Calculated properties

RPA run on α-Zr in P6_3/mmc, using the r²SCAN-relaxed structure finished: incompressibility = 98 GPa; vs observed: bulk modulus = 91 GPa (polycrystal, crystal bar)
rev-vdW-DF2 run on hauerite (MnS2) finished: incompressibility = 146 GPa; vs observed: bulk modulus = 65.9 GPa (pyrite, powder, 300 K, synchrotron XRD in diamond anvil cell)
PBE0 run on NiSnZr half-Heusler finished: incompressibility = 135 GPa
vdW-DF2 run on chalcopyrite-type P2SiZn finished: incompressibility = 70 GPa; vs observed: bulk modulus = 97.5 GPa (powder)
rev-vdW-DF2, Reuss's bound, as under hydrostatic pressure run on CoCO3 in R-3c finished: incompressibility = 123 GPa; vs observed: bulk modulus = 125 GPa
AM05, Reuss's bound, as under hydrostatic pressure run on trippkeite As2CuO4 finished: incompressibility = 7 GPa
r2SCAN+D3 run on cubic Laves phase Al2La in Fd-3m finished: incompressibility = 72 GPa; vs observed: bulk modulus = 69 GPa
DFT-r2SCAN run on δ′-Al3Li finished: incompressibility = 70 GPa